Calculated properties

1. AgBaF$_3$ [No. 221]: LDA computed band gap 0.00 eV
2. SrZrO2Te [P4mm]: PBE0-1/3 computed band gap 3.01 eV
3. LaNi2P2 [I4/mmm], -1% biaxial strain in the (001) plane: HSE06 computed band gap 0.00 eV [measured: unstrained LaNi2P2 (I4/mmm): band gap 0 eV (a metal, no gap)]
4. Mg$_4$ZnO$_5$ [No. 166]: r2SCAN50 computed band gap 8.92 eV
5. BaMgSb [No. 139]: r²SCAN computed band gap 0.00 eV
6. Cs$_2$TiSe$_3$ [No. 63], keeping the Cs$_2$ZrSe$_3$ lattice: AM05 computed band gap 1.14 eV
7. SnSi3 [R-3m]: rVV10 computed band gap 0.16 eV
8. NbO$_2$F [No. 74]: HSE06 computed band gap 3.43 eV [measured: NbO2F (alloy, Pm-3m): band gap 3.1 eV (diffuse reflectance)]
9. Sr4SnPbO8 [C2/m]: HSE06 computed band gap 3.43 eV
10. GeSi2 [I41/amd], at 0.5 GPa: LDA computed band gap 0.34 eV
11. BaSrW$_2$O$_8$ [No. 82]: HSE06 computed band gap 6.24 eV
12. CuNbO3 [C2/m], +2% biaxial strain in the (001) plane, other dimensions held: HSE06 computed band gap 2.30 eV [measured: unstrained CuNbO3 (C2/m): optical gap 2.0 eV (at an unstated temperature)]